formula & symmetry & system & functional & remark & average volume per atom [Å³/atom] & experiment \\
\hline
RbAg2AuS2 & C2/c & - & MACE-MPA-0 (machine-learned potential) & - & 30.9 & - \\
CaV2O4 & Cmcm & - & PET-OMat-S (machine-learned potential) & not the ground state; doubtful: it relaxed to a cell whose proportions differ from the given one's by over 8% & 11.2 & CaV2O4 (Pnma): volume 10.54 Å³/atom (diffraction) \\
CsCl-type CdO & - & at 3 GPa & DFT-HSE06 & - & 11.9 & CdO (Fm-3m) at ambient pressure: volume 12.94 Å³/atom (diffraction) \\
LaY3Hf4O14 & R-3m & -1.5% biaxial strain in the (0001) plane & DFT-PBEsol & - & 12.8 & - \\
CrMo2O8 & P-3m1 & - & r²SCAN+rVV10 & - & 14.1 & - \\
Ba4Ni & Fdd2 & - & DFT-PBEsol & - & 47.2 & - \\
TiAl2 & Cmmm & +2.25% biaxial strain in the (100) plane & DFT-PBEsol & - & 16.0 & unstrained TiAl2 (Cmmm): volume 16.09 Å³/atom (diffraction) \\
Nb3Ru5Co4 & Pmmm & - & DFT-HSE06 & - & 13.1 & - \\
EuCo2Sb2 & I4/mmm & - & DFT-PBEsol & - & 19.5 & - \\
Sc4PtNi2Al & R-3m & - & DFT-PBEsol & - & 16.8 & - \\
TlBiCl6 & R-3m & - & DFT-r2SCAN & - & 33.1 & - \\
YPO4 & I41/amd & - & SevenNet-0 (machine-learned potential) & - & 10.5 & volume 11.90 Å³/atom (diffraction) \\
GeSi2 & P-3m1 & - & DFT-PBEsol & - & 21.0 & - \\
SrCaMg4Al4N8 & P1 & +0.75% biaxial strain in the (001) plane & DFT-r2SCAN & - & 12.3 & - \\
Sr2RuCuZn6 & C2/m & +1% biaxial strain in the (001) plane & DFT-HSE06 & - & 21.5 & - \\
K2NbCl2Br4 & C2/m & at 0.5 GPa & DFT-r2SCAN & - & 29.4 & - \\
Ba2RuMgN & P4/mmm & - & DFT-r2SCAN & - & 26.5 & - \\
Zn4ScAlO7 & P6_3/mmc & - & rigid-ion Morse (force field) & - & 11.1 & - \\
Cu3SbSe4 & I-42m & - & DFT-r2SCAN & - & 22.6 & volume 22.59 Å³/atom (diffraction) \\
Nb3W4Mo & P4/mmm & - & SCAN+rVV10 & - & 16.3 & - \\
Zr3NbO8 & Pmm2 & - & MACE-MPA-0 (machine-learned potential) & - & 11.5 & - \\
Pt3AgCu2Al2 & Pmmm & - & EAM (force field) & doubtful: it relaxed to a cell whose proportions differ from the given one's by over 8% & 14.3 & - \\
cubic SrTaO3 & - & +1.5% biaxial strain in the (110) plane & DFT-r2SCAN & - & 13.3 & - \\
Ca3YPt4 & I4/mmm & +0.75% uniaxial strain along [001] & DFT-r2SCAN & - & 21.0 & - \\